GaSiS (R-3m)
functional: r2SCAN+D4
shear modulus: 27 GPa
Young's modulus: 67 GPa

Pb2TiVO6 (P4mm)
functional: r2SCAN+U
shear modulus: 46 GPa
Young's modulus: 113 GPa

HfBi6Te2 (P-3m1)
functional: r2SCAN+D4
shear modulus: 14 GPa
Young's modulus: 35 GPa

Nb2B2C (R-3m)
functional: r²SCAN
shear modulus: 200 GPa
Young's modulus: 492 GPa

Li3Mn3Sn2 (C2/m)
functional: r²SCAN
shear modulus: 25 GPa
Young's modulus: 65 GPa

Heusler Co2MnGe
functional: r²SCAN
shear modulus: 108 GPa
Young's modulus: 277 GPa

Sr2CaPbSe4 (P4/mmm)
functional: r2SCAN+rVV10
shear modulus: 30 GPa
Young's modulus: 76 GPa

V3W (Fm-3m)
functional: r²SCAN
shear modulus: 54 GPa
Young's modulus: 148 GPa

AuVO3 (Pm-3m)
functional: r²SCAN
shear modulus: 60 GPa
Young's modulus: 166 GPa

K4Ba3Bi7O21 (R3)
functional: r2SCAN+rVV10
shear modulus: 79 GPa
Young's modulus: 197 GPa

Sr3PbHf4Ge4O20 (C2)
functional: r²SCAN
shear modulus: 46 GPa
Young's modulus: 122 GPa

Ti2AlN (P63/mmc)
functional: r²SCAN
shear modulus: 130 GPa
Young's modulus: 310 GPa
lab value: shear modulus 124 GPa (MAX phase, hexagonal), Young's modulus 277 GPa (ultrasonic pulse echo)

CsZn2Sb2 (I4/mmm)
functional: r²SCAN
shear modulus: 15 GPa
Young's modulus: 39 GPa

Ni3CdGaGe (P-6m2)
functional: r²SCAN
shear modulus: 63 GPa
Young's modulus: 165 GPa

BiAsO3 (P21/c)
functional: r2SCAN+D4
shear modulus: 26 GPa
Young's modulus: 63 GPa

SrPtO2 (Pmmm)
functional: r²SCAN
shear modulus: 41 GPa
Young's modulus: 110 GPa

LiAgIn2S4 (I-4)
functional: r2SCAN+rVV10
shear modulus: 16 GPa
Young's modulus: 42 GPa

BeGeS2Cl2 (I41/a)
functional: r²SCAN
shear modulus: 8 GPa
Young's modulus: 21 GPa

GaGeO3 (P-31m)
functional: r²SCAN
shear modulus: 63 GPa
Young's modulus: 165 GPa

LiScS2 (P3m1)
functional: r2SCAN+rVV10
shear modulus: 16 GPa
Young's modulus: 44 GPa

Cs2HgPdF6 (Fm-3m)
functional: r²SCAN
shear modulus: 23 GPa
Young's modulus: 61 GPa

Si3As4O12 (P1)
functional: r2SCAN+rVV10
shear modulus: 23.7 GPa
Young's modulus: 56.7 GPa

CaV2O5 (Pmmn)
functional: r2SCAN+U
shear modulus: 49 GPa
Young's modulus: 122 GPa

Sr4TlPb3 (Im-3m)
functional: r²SCAN
shear modulus: 9 GPa
Young's modulus: 26 GPa

YTiSbO6 (Pna21)
functional: r²SCAN
shear modulus: 99 GPa
Young's modulus: 252 GPa

ordered Mg3As1.5P0.5 (P42/nmc)
functional: r2SCAN+rVV10
shear modulus: 26 GPa
Young's modulus: 67 GPa

ErTaRu2 (Fm-3m)
functional: r²SCAN
shear modulus: 85 GPa
Young's modulus: 224 GPa

GdCuO3 (Pbcm)
functional: r²SCAN
shear modulus: 65 GPa
Young's modulus: 169 GPa

spinel CuCr2Te4
functional: r²SCAN
shear modulus: 23 GPa
Young's modulus: 61 GPa

ordered Mg0.5Cd0.5P2 (Pc)
functional: r2SCAN+rVV10
shear modulus: 26 GPa
Young's modulus: 69 GPa

BaGa2Si4 (Cmc21)
functional: r²SCAN
shear modulus: 60 GPa
Young's modulus: 141 GPa

Zn2InPS2 (Imm2)
functional: r2SCAN+rVV10
shear modulus: 33 GPa
Young's modulus: 87 GPa